BEEF-vdW predicts that half-Heusler MnNiSb [F-43m] has a unit-cell edge length a of 5.964 Å. Experimentally, it has a = 5.929 Å (C1_b).
HSEsol predicts that 7M weberite Ta2Ca2O7 has a unit-cell edge length a of 12.631 Å, a cell length b of 7.329 Å, a length of lattice vector c of 42.182 Å and an angle between the a and c axes of 95.69 °.
r²SCAN+D3 predicts that ScNi2 [Fd-3m] has a unit-cell edge length a of 6.809 Å. When it is measured, a = 6.906 Å (diffraction).
SCAN predicts that C40 VSi2 [P6422] has a unit-cell edge length a of 4.534 Å and a length of lattice vector c of 6.311 Å. Experimentally, VSi2 (P6422) has a = 4.56, c = 6.36 Å (C40).
revTPSS gives B1 SrO a unit-cell edge length a of 5.169 Å. Experiment gives it a = 5.16 Å (rocksalt, 298 K).
PBE predicts that Au2Sc [I4/mmm] has a unit-cell edge length a of 3.568 Å and a length of lattice vector c of 8.819 Å. As measured, Au2Sc (I4/mmm) has a = 3.508, c = 8.725 Å (MoSi2 type).
optB86b-vdW predicts that brannerite-type V2MgO6 has a unit-cell edge length a of 9.328 Å, a cell length b of 3.466 Å, a length of lattice vector c of 6.737 Å and an angle between the a and c axes of 112.91 °. Experiment gives it a = 9.279, b = 3.502, c = 6.731 Å (powder, X-ray diffraction, on the paper's own axes).
RPBE gives Al4BaSe7 [Pc] a unit-cell edge length a of 7.840 Å, a cell length b of 6.773 Å, a length of lattice vector c of 15.300 Å and an angle between the a and c axes of 120.73 °.